According to DFT (PBEsol), B20 ruthenium monosilicide has a G<sub>Hill</sub> of 107.1 GPa, a Young's modulus (Voigt–Reuss–Hill average) of 277.8 GPa, a C11 of 321.0 GPa, a C12 of 181.6 GPa and a C44 of 142.9 GPa.
At the MACE-MPA-0 (machine-learned potential) level, ZrTaSi2 in P4/mmm shows a G<sub>Hill</sub> of 75.10 GPa, a Young's modulus (Voigt–Reuss–Hill average) of 188.9 GPa, a C11 of 230.5 GPa, a C12 of 148.5 GPa, a C13 of 10.70 GPa and a C33 of 368.2 GPa.
At the MACE-MPA-0 (machine-learned potential) level, Ag1 K1 Na2 O2 in No. 107 shows a G<sub>Hill</sub> of 7.17 GPa, a Young's modulus (Voigt–Reuss–Hill average) of 20.09 GPa, a C11 of 62.13 GPa, a C12 of 15.29 GPa, a C13 of 25.70 GPa and a C33 of 48.03 GPa.
At the PET-OMat-S (machine-learned potential) level, Co2 In3 Ni1 in No. 164 shows a G<sub>Hill</sub> of 40.26 GPa, a Young's modulus (Voigt–Reuss–Hill average) of 108.3 GPa, a C11 of 188.7 GPa, a C12 of 87.50 GPa, a C13 of 71.96 GPa and a C33 of 205.9 GPa.
According to MACE-MPA-0 (machine-learned potential), Co3 Cu2 Pt3 in No. 160 has a G<sub>Hill</sub> of 80.51 GPa, a Young's modulus (Voigt–Reuss–Hill average) of 213.0 GPa, a C11 of 356.3 GPa, a C12 of 154.6 GPa, a C13 of 122.5 GPa and a C33 of 302.2 GPa.
At the SevenNet-l3i5 (machine-learned potential) level, Ca1 La1 Na3 Se4 in No. 215 shows a G<sub>Hill</sub> of 10.18 GPa, a Young's modulus (Voigt–Reuss–Hill average) of 27.94 GPa, a C11 of 50.07 GPa, a C12 of 29.91 GPa, a C44 of 10.24 GPa and a Poisson's ratio (Voigt–Reuss–Hill average) of 0.373.
At the PET-OMat-S (machine-learned potential) level, Pb1 Si5 in No. 156 shows a G<sub>Hill</sub> of 35.66 GPa, a Young's modulus (Voigt–Reuss–Hill average) of 90.72 GPa, a C11 of 118.3 GPa, a C12 of 39.13 GPa, a C13 of 37.30 GPa and a C33 of 133.6 GPa.
At the PET-MAD-S 1.6 (machine-learned potential) level, C2 Ge1 Ta1 in No. 186 shows a G<sub>Hill</sub> of 96.15 GPa, a Young's modulus (Voigt–Reuss–Hill average) of 243.4 GPa, a C11 of 330.1 GPa, a C12 of 84.83 GPa, a C13 of 90.42 GPa and a C33 of 368.5 GPa.
At the PET-OMat-S (machine-learned potential) level, Co2 Pd1 Si6 in No. 164 shows a G<sub>Hill</sub> of 46.06 GPa, a Young's modulus (Voigt–Reuss–Hill average) of 124.6 GPa, a C11 of 206.9 GPa, a C12 of 109.1 GPa, a C13 of 113.7 GPa and a C33 of 179.7 GPa.
At the PET-MAD-S 1.6+D3(BJ) (machine-learned potential) level, As2 S3 Y4 in No. 187 shows a G<sub>Hill</sub> of 35.60 GPa, a Young's modulus (Voigt–Reuss–Hill average) of 91.44 GPa, a C11 of 125.1 GPa, a C12 of 60.78 GPa, a C13 of 31.26 GPa and a C33 of 139.2 GPa.
At the DFT (PBEsol) level, chalcopyrite cadmium tin diphosphide shows a G<sub>Hill</sub> of 30.19 GPa, a Young's modulus (Voigt–Reuss–Hill average) of 78.46 GPa, a C11 of 91.34 GPa, a C12 of 51.94 GPa and a C13 of 52.47 GPa.
As measured, Ag (Fm-3m) has a shear modulus of 27 GPa (isotropic), a Young's modulus of 75 GPa (annealed), a C11 of 124 GPa (single crystal, 300 K), a C12 of 90.7 GPa (single crystal) and a C44 of 45.5 GPa (cubic, single crystal, 298 K, adiabatic). According to EAM (force field), fcc metallic silver has a G<sub>Hill</sub> of 29.87 GPa, a Young's modulus (Voigt–Reuss–Hill average) of 81.79 GPa, a C11 of 124.8 GPa, a C12 of 93.83 GPa and a C44 of 46.28 GPa.
According to MACE-MPA-0 (machine-learned potential), Ag1 Mn6 Ni1 in No. 123 has a G<sub>Hill</sub> of 59.49 GPa, a Young's modulus (Voigt–Reuss–Hill average) of 145.7 GPa, a C11 of 125.7 GPa, a C12 of 55.85 GPa, a C13 of 75.28 GPa and a C33 of 134.5 GPa.
At the PET-OMat-S (machine-learned potential) level, ordered Ta<sub>0.5</sub>Nb<sub>0.5</sub>Co<sub>2</sub> in No. 216 shows a G<sub>Hill</sub> of 114.6 GPa, a Young's modulus (Voigt–Reuss–Hill average) of 290.8 GPa, a C11 of 336.3 GPa, a C12 of 146.1 GPa and a C44 of 129.8 GPa.
According to PET-OMat-S+D3(BJ) (machine-learned potential), ordered W<sub>0.25</sub>Mo<sub>0.75</sub>S<sub>2</sub> in No. 44 has a G<sub>Hill</sub> of 36.69 GPa, a Young's modulus (Voigt–Reuss–Hill average) of 91.25 GPa and a Poisson's ratio (Voigt–Reuss–Hill average) of 0.244.
At the PET-OMat-S (machine-learned potential) level, Cu1 In1 Ni1 Sn1 in No. 25 shows a G<sub>Hill</sub> of 21.55 GPa, a Young's modulus (Voigt–Reuss–Hill average) of 59.25 GPa, a Poisson's ratio (Voigt–Reuss–Hill average) of 0.375, a longitudinal acoustic velocity (polycrystalline average) of 3.599 km s⁻¹, a polycrystalline shear wave velocity of 1.611 km s⁻¹ and a Θ<sub>D</sub> (elastic) of 207.3 K.
According to PET-OMat-S (machine-learned potential), ordered In<sub>0.75</sub>Ga<sub>0.25</sub>P in No. 215 has a G<sub>Hill</sub> of 33.33 GPa, a Young's modulus (Voigt–Reuss–Hill average) of 84.89 GPa, a C11 of 91.68 GPa, a C12 of 47.83 GPa, a C44 of 44.14 GPa and a Poisson's ratio (Voigt–Reuss–Hill average) of 0.273.
According to PET-MAD-S 1.6 (machine-learned potential), In3 Li2 Pb1 Sn2 in No. 47 has a G<sub>Hill</sub> of 12.93 GPa and a Young's modulus (Voigt–Reuss–Hill average) of 35.11 GPa.
According to SevenNet-l3i5 (machine-learned potential), AuCoIn in P63/mmc has a G<sub>Hill</sub> of 11.64 GPa, a Young's modulus (Voigt–Reuss–Hill average) of 33.90 GPa, a C11 of 152.9 GPa, a C12 of 138.2 GPa, a C13 of 80.59 GPa and a C33 of 257.0 GPa.
According to MACE-MPA-0 (machine-learned potential), rock-salt germanium(II) sulfide in No. 225 has a G<sub>Hill</sub> of 32.21 GPa, a Young's modulus (Voigt–Reuss–Hill average) of 83.94 GPa, a C11 of 156.3 GPa, a C12 of 28.44 GPa, a C44 of 19.58 GPa and a Poisson's ratio (Voigt–Reuss–Hill average) of 0.303.
According to PET-OMAD-S (machine-learned potential), LiYAuP2 in Pmmm has a G<sub>Hill</sub> of 37.50 GPa, a Young's modulus (Voigt–Reuss–Hill average) of 99.24 GPa, a Poisson's ratio (Voigt–Reuss–Hill average) of 0.323, a longitudinal acoustic velocity (polycrystalline average) of 4.502 km s⁻¹, a polycrystalline shear wave velocity of 2.301 km s⁻¹ and a Θ<sub>D</sub> (elastic) of 300.6 K.
According to PET-OMat-S (machine-learned potential), In2Co3Ni3C2 in P-4m2 has a G<sub>Hill</sub> of 65.55 GPa, a Young's modulus (Voigt–Reuss–Hill average) of 177.0 GPa, a C11 of 322.4 GPa, a C12 of 137.1 GPa, a C13 of 133.4 GPa and a C33 of 322.8 GPa.
According to PET-OMAD-S (machine-learned potential), C1 Hf1 N1 Nb1 in No. 156 has a G<sub>Hill</sub> of 118.6 GPa, a Young's modulus (Voigt–Reuss–Hill average) of 307.6 GPa, a C11 of 432.5 GPa, a C12 of 147.8 GPa, a C13 of 125.8 GPa and a C33 of 624.1 GPa.
At the PET-OMat-S (machine-learned potential) level, Ag4 In1 Y1 in No. 216 shows a G<sub>Hill</sub> of 30.04 GPa, a Young's modulus (Voigt–Reuss–Hill average) of 79.86 GPa, a C11 of 105.5 GPa, a C12 of 64.22 GPa and a C44 of 38.67 GPa.